MgZr2Ti (P4/mmm) by DFT-PBEsol (remark: doubtful) → Fermi-surface average of vF 2.798 10⁵ m/s
rhombohedral Rh3 V1 (No. 166) by HSE12s → computed band gap 0.00 eV
CaV2PdO8 (P-3) by PET-MAD-S 1.6 (machine-learned potential) → lowest q = 0 optical phonon frequency ν_opt (minus sign if imaginary) -30.68 cm^-1
orthorhombic Ca6 Hf1 S3 Se5 (No. 42) by r²SCAN+D3(BJ) → mean atomic volume 25.6 Å³/atom
orthorhombic Be4 O3 S1 (No. 38), (001) in-plane biaxial strain of +1% by r²SCAN+D3(BJ) → low-frequency dielectric constant 9.0
LaReSi2 (Cmcm), on the lattice of LaMnSi2 by SevenNet-0 (machine-learned potential) → lowest q = 0 optical phonon frequency ν_opt (minus sign if imaginary) 62.00 cm^-1
2H-GaP, (11-20) in-plane biaxial strain of -2.25% by PET-MAD-S 1.6 (machine-learned potential) → elastic strain energy 11.42 meV atom⁻¹, avg. in-plane stress (+ = tension) -4.133 GPa
tetragonal Ga1 Ni8 (No. 139) by DFT-r2SCAN (remark: doubtful: two programs disagree under PBEsol) → density 9.252 g/cc
cubic Bi1 Cu1 Ge1 (No. 216) by DFT-HSE06 → lowest q = 0 optical phonon frequency ν_opt (minus sign if imaginary) 33.19 cm^-1
tetragonal Sb1 Ti1 V2 (No. 131) by SevenNet-0 (machine-learned potential) → lowest q = 0 optical phonon frequency ν_opt (minus sign if imaginary) 96.82 cm^-1
trigonal Co9 Ta2 Ti1 (No. 164), (0001) in-plane biaxial strain of +3% by DFT-HSE06 → mean atomic volume 11.9 Å³/atom
Ta6Cr2FeCo3 (Immm) by SevenNet-l3i5 (machine-learned potential) (remark: without LO-TO splitting) → top zone-centre optical mode 200 cm^-1
orthorhombic Au2 Cd1 Se2 Si1 Te2 (No. 42) by PET-MAD-S 1.6+D3(BJ) (machine-learned potential) (remark: without LO-TO splitting) → top zone-centre optical mode 363 cm^-1
rhombohedral Mn1 O3 Si1 (No. 148) by PET-OMat-S (machine-learned potential) → GH 81.12 GPa, E_VRH 211.5 GPa, Poisson's ratio (Hill) 0.304
orthorhombic ordered Mo0.5W0.5Rh2Cu (No. 65) by DFT-r2SCAN → density of electronic states g(E) within roughly 0.4 eV on either side of the Fermi level 0.507 states/eV per atom, highest Γ-point phonon frequency of the simulation cell 254.0 cm^-1, E_mix (ref. WRh2Cu and MoRh2Cu, both I4/mmm) -0.190 meV atom⁻¹
orthorhombic C3 S2 (No. 64), under an applied pressure of 2 GPa by rVV10 → computed lowest direct bandgap 1.299 eV
trigonal Cu1 In3 Pd2 (No. 164) by SevenNet-0 (machine-learned potential) → mean atomic volume 17.8 Å³/atom
SrCaAuBi (F-43m) by BEEF-vdW → C44 13.39 GPa, Poisson's ratio (Hill) 0.267, polycrystalline longitudinal elastic wave velocity vl 2.899 km/s, transverse wave speed cT in a polycrystalline solid 1.636 km/s, elastic Debye temperature θD 172.5 K
Sn3O4 (P21/c), +2.4% biaxial strain in the (100) plane by rVV10 (remark: without LO-TO splitting) → top zone-centre optical mode 619 cm^-1; vs experiment: Sn3O4 (monoclinic, P21/c): highest zone-centre phonon = 700 cm⁻¹ (film, 295 K, Raman)
orthorhombic Ca2 Sn1 Te3 (No. 71) by DFT-PBEsol → B0 42 GPa
cubic double perovskite Sr2AlNbO6, +3% axial strain in the [111] direction by PET-MAD-S 1.6+D3(BJ) (machine-learned potential) → elastic strain energy 9.464 meV atom⁻¹, longitudinal stress in uniaxial tension (+) or compression (−) 8.525 GPa
monoclinic Ga1 In3 N3 Sb1 (No. 6) by DFT-PBEsol → mean atomic volume 18.9 Å³/atom
CdHgZn2S4 (R3m) by DFT-HSE06 → computed band gap 1.73 eV
GaAl2As3 (I-4m2) by GW (G0W0@r²SCAN) → computed lowest direct bandgap 2.274 eV